First-principles data

tetragonal CsRbCl2 in P4/mmm by DFT-HSE06 → calculated band-gap energy 6.5 eV
tetragonal FrTl2NbS4 in I-42m, uniaxial strain ε = +1.6% along [110] by DFT-r2SCAN → calculated band-gap energy 2.8 eV
wolframite-type GaTaO4 by DFT-HSE06 → calculated band-gap energy 5.2 eV [measured: band gap 4.61 eV (powder, diffuse reflectance)]
KSnH in Ama2, -3% biaxial strain in the (001) plane, other dimensions held by DFT-HSE06 → calculated band-gap energy 0.9 eV
GaAl4PAs4 in Imm2 by DFT-HSE06 → calculated band-gap energy 2.1 eV
trigonal AlAsO4 in P3121, (0001) plane strained biaxially by +1.5% by DD-RSH-CAM → calculated band-gap energy 9.4 eV
Fe7Co in Im-3m by DFT-HSE06 → calculated band-gap energy 0.0 eV
monoclinic Sc2InP in C2/m by r²SCAN+D3(BJ) → calculated band-gap energy 0.0 eV
dehydroxylated pyrophyllite (Al2Si4O11) in P-1, (001) plane strained biaxially by +0.75% by HSE06+D3(BJ) → calculated band-gap energy 6.1 eV
monoclinic HfV2PtS8 in C2/m by PBEsol+SOC → calculated band-gap energy 0.0 eV
tetragonal WMn2Pt in P4/mmm by WC → calculated band-gap energy 0.0 eV
hexagonal BaPtCu in P-6m2 by DFT-HSE06 → calculated band-gap energy 0.0 eV
cubic PtPdSi in F-43m by HSEsol → calculated band-gap energy 0.0 eV
trigonal CsRbLiRhBr6 in P3m1, (11-20) plane strained biaxially by +1.5% by WC → calculated band-gap energy 1.4 eV
hexagonal Hf2NSe in P63/mmc by DFT-HSE06 → calculated band-gap energy 0.0 eV
cubic MgZrIrIn in F-43m, (001) plane strained biaxially by +1.5% by DFT-HSE06 → calculated band-gap energy 1.1 eV